Crystal	Symmetry	Case	Method	Remark	Result	lab value
Ti2Fe(110) slab	I4/mmm, No. 139	8.3 Å film	hybrid DFT (HSE06)	-	density of states within about 0.2 eV of the Fermi level 0.414 states/eV per atom	-
SrAuF4	I4/mcm	neutral Au interstitial, 24-atom cell	DFT (r2SCAN)	-	largest shift of a host atom 2.269 Å	-
MnRh2Sb(100) slab	I4/mmm, No. 139	4.1 Å film	MACE-MPA-0 (machine-learned potential)	-	surface energy 1.24 J/m²	-
ZnGaBi(110) slab	F-43m, No. 216	13.9 Å film	rev-vdW-DF2	doubtful: it includes the strain energy of another functional's geometry	surface energy 0.46 J/m²	-
Al2BP3	-	(100) slab, about 7 Å thick (on the ordered crystal's own axes), with N for the outermost P	HISS	-	ionization energy 5.37 eV	-
Ba2Cu4Zn5	C2/m, No. 12	-	optPBE-vdW	doubtful: it includes the strain energy of another functional's geometry	formation energy -0.13 eV per atom	-
NbVB	I4/mmm	(001) surface, 19.5 Å film	WC	-	theoretical band gap 0.00 eV	-
Mg2HfZn3	-	(101) slab, about 12 Å thick ({310} on the underlying cubic axes), with Ca for the outermost Mg	HSE12+SOC	-	theoretical band gap 0.00 eV	-
Mn3Fe2Co	Cmm2, No. 35	-	DFT (PBEsol)	-	magnetic moment 1.43 μB per atom	-
Ni3Sb	Pm-3n, No. 223	Bi atom occupying a Sb lattice site (Bi_{Sb}), 1 in 8	vdW-DF	doubtful: it includes the strain energy of another functional's geometry	substitution energy 0.96 eV	-
Be2Ru	P63/mmc	neutral Be vacancy (site 1 of 2), 36-atom cell, Be-rich	DFT (PBEsol)	-	formation energy 1.95 eV	-
SnPtS4	P-3m1, No. 164	neutral missing S atom (v_{S}) (site 1 of 4), 36-atom cell, from the pure elements	rev-vdW-DF2	-	formation energy 1.58 eV	-
Co3NiCu3	Imm2, No. 44	-	BEEF-vdW	doubtful: it includes the strain energy of another functional's geometry	formation energy 0.08 eV per atom	-
Na4Cd4P2BiSb	Pm, No. 6	-	vdW-DF3-opt1	doubtful: it includes the strain energy of another functional's geometry	formation energy -0.25 eV per atom	-
Hf2ZrSnSe8	P2/m	neutral Li interstitial, 24-atom cell	HISS	-	density of states within about 0.4 eV of the Fermi level 0.136 states/eV per atom	-
Sc2HfPd3Ge3(010) slab	Amm2, No. 38	11.6 Å film	rev-vdW-DF2	-	density of states within about 0.2 eV of the Fermi level 0.532 states/eV per atom	-
Sr2MnNi3Ge4	C222, No. 21	Fe atom occupying a Ni lattice site (Fe_{Ni}) (5-fold site), 1 in 9	WC	-	density of states within about 0.4 eV of the Fermi level 0.665 states/eV per atom; spin polarisation near the Fermi level -5.42 %; net spin moment of the cell 11.11 μB; largest spin moment on one atom 3.208 μB	-
TiCo5	Cmmm	-	r2SCAN+SOC	doubtful	magnetic moment 1.14 μB per atom	-
ordered InTe0.5Se0.5	R-3m, No. 166	neutral missing Te atom (v_{Te}), 28-atom cell, from the pure elements	SCAN+rVV10	doubtful: it includes the strain energy of another functional's geometry	formation energy 1.19 eV	-
Sc8FeCu2	C2/m	neutral Fe-on-Cu antisite, 33-atom cell	DFT (r2SCAN)	-	density of states within about 0.4 eV of the Fermi level 0.791 states/eV per atom	-
TiCoNi2Al2	Cmmm, No. 65	-	DFT (PBEsol)	-	density of states within about 0.2 eV of the Fermi level 0.552 states/eV per atom; shear modulus (Hill average) 74.38 GPa; Young's modulus (Hill average) 196.1 GPa; Poisson's ratio (Hill average) 0.318; longitudinal speed of sound in a polycrystal 6.606 km/s; transverse speed of sound in a polycrystal 3.410 km/s	-
Zr3RhCo2Ga3	-	(10-10) slab, about 12 Å thick (on the ordered crystal's own axes), with Ni for the outermost Co	hybrid DFT (HSE06)	-	work function 4.03 eV	-
Sc2Zn3O6	R3m	-	DFT (r2SCAN)	-	lattice constant a 3.330 Å; lattice constant c 41.72 Å	-
Zr4Zn3Al	P4/mmm	-	hybrid DFT (HSE06)	-	theoretical band gap 0.00 eV	-
NiCu2Zn3	P4/mmm, No. 123	-	PET-OMat-S (machine-learned potential)	-	volume 12.6 Å³ per atom	-
Co2AuAgSn4	P2/m, No. 10	neutral missing Ag atom (v_{Ag}), 32-atom cell, from the pure elements	DFT-LDA	doubtful: it includes the strain energy of another functional's geometry	formation energy 1.14 eV	-
YB4	P4/mbm, No. 127	O atom occupying a B lattice site (O_{B}) (site 1 of 3), 1 in 32	HSE12s	-	density of states within about 0.4 eV of the Fermi level 0.122 states/eV per atom	-
MoPt4Ni3	C2/m, No. 12	Au atom occupying a Ni lattice site (Au_{Ni}) (next to 4 Mo and 8 Pt), 1 in 12	PBEsol+DMFT	-	largest lasting moment of a d shell in the paramagnet 0.356 μB; largest instantaneous moment of a d shell 1.821 μB	-
BaGa2B2O7	Cmcm, No. 63	neutral missing Ga atom (v_{Ga}), 24-atom cell	hybrid DFT (HSE06)	-	theoretical widest gap near the Fermi level 2.893 eV; theoretical gap between filled and empty levels 0.503 eV; net spin moment of the cell 3 μB; largest spin moment on one atom 0.760 μB	-
Rh4ZnGe2	P4/mmm, No. 123	Cd atom occupying a Zn lattice site (Cd_{Zn}), 1 in 4	BEEF-vdW	doubtful: it includes the strain energy of another functional's geometry	substitution energy 1.51 eV	-
ordered HfS0.5Se1.5	P3m1, No. 156	-	DFT-LDA	-	theoretical widest gap near the Fermi level 0.372 eV; theoretical gap between filled and empty levels 0.372 eV	HfS0.5Se1.5 (alloy, P-3m1): band gap = 1.35 eV (300 K, optical absorption edge)
Au6CuInSn8	P-3m1, No. 164	-	r2SCAN+SOC	doubtful	density of states within about 0.4 eV of the Fermi level 0.330 states/eV per atom	-